MnNiPdPt (Pmmm) by PET-OMat-S (machine-learned potential) -> K0 155 GPa
pyrochlore cadmium pyrotantalate by MACE-MPA-0 (machine-learned potential) -> atomic volume 13 Å³ per atom [experiment: volume 12.71 Å³/atom (diffraction)]
As2Co2La (I4/mmm) by DFT-PBEsol (remark: doubtful: it includes the strain energy of another functional's geometry) -> formation energy -0.8 eV atom⁻¹
TaCr2CN2 (Amm2) by MACE-MPA-0 (machine-learned potential) (remark: without LO-TO splitting) -> highest optical phonon frequency at Γ 498 1/cm
ordered In0.6Ga0.4P (R3m), -0.75% uniaxial strain along [11-20] by GFN1-xTB (tight binding) -> E_strain 0.354 meV atom⁻¹, σ (uniaxial, tension positive) -0.624 GPa
ordered Sn0.3Si0.7 (I-4m2) by optB88-vdW -> DOS near EF (about ±0.2 eV) 0.109 states/eV per atom
MoS2Se2Ti (P3m1), +3% biaxial strain in the (0001) plane by GFN1-xTB (tight binding) (remark: doubtful: it relaxed to a cell whose proportions differ from the given one's by over 8%) -> E_strain 15.69 meV atom⁻¹, avg. in-plane stress (+ = tension) 4.151 GPa
In3AlP3As (Aem2), +0.5% uniaxial strain along [010] by DFT-PBEsol -> unit-cell edge length a 8.240 Å, unit-cell edge length b 8.261 Å, c-axis lattice parameter 11.58 Å, density ρ 4.545 g/cc, mean NN distance 2.450 Å, shortest center-to-vertex distance in the In coordination polyhedron 2.541 Å
NbO6PbSrZr (I-4) by DFT-PBEsol -> atomic volume 13 Å³ per atom
ordered VTa0.5Nb0.5O4 (Pm), no spin by r2SCAN+rVV10 -> DOS near EF (about ±0.4 eV) 0.698 states/eV per atom
CoMnP (P-62m) by rev-vdW-DF2 -> DOS near EF (about ±0.2 eV) 0.592 states/eV per atom, electron spin polarization in an energy window around EF -33.88 %, largest local spin magnetic moment μ_spin 2.683 Bohr magnetons
NbO4Ti (P-42_1m) by HSE03 -> total magnetic moment per atom 0.2 Bohr magnetons per atom
CuAu-ordered Ga0.5In0.5P (P-4m2) by DFT-PBE -> VRH shear modulus G 39.04 GPa, Hill-averaged Young's modulus 97.98 GPa, C11 125.2 GPa, C12 24.40 GPa, C13 48.89 GPa
ordered Cd0.5Zn0.5O (P3m1), +1.5% biaxial strain in the (0001) plane by DFT-PBE -> strain perpendicular to the (0001) plane -1.422 %
O6PbSnTi2 (P4/mmm), at 3 GPa by DFT-PBE -> direction-averaged hole mass mh (harmonic mean) 0.409 m₀
Co3Rh (Cmmm) by DFT-PBE -> DOS near EF (about ±0.2 eV) 1.323 states/eV per atom, average Fermi velocity 2.838 10⁵ m/s, electron spin polarization in an energy window around EF -57.83 %, largest local spin magnetic moment μ_spin 1.846 Bohr magnetons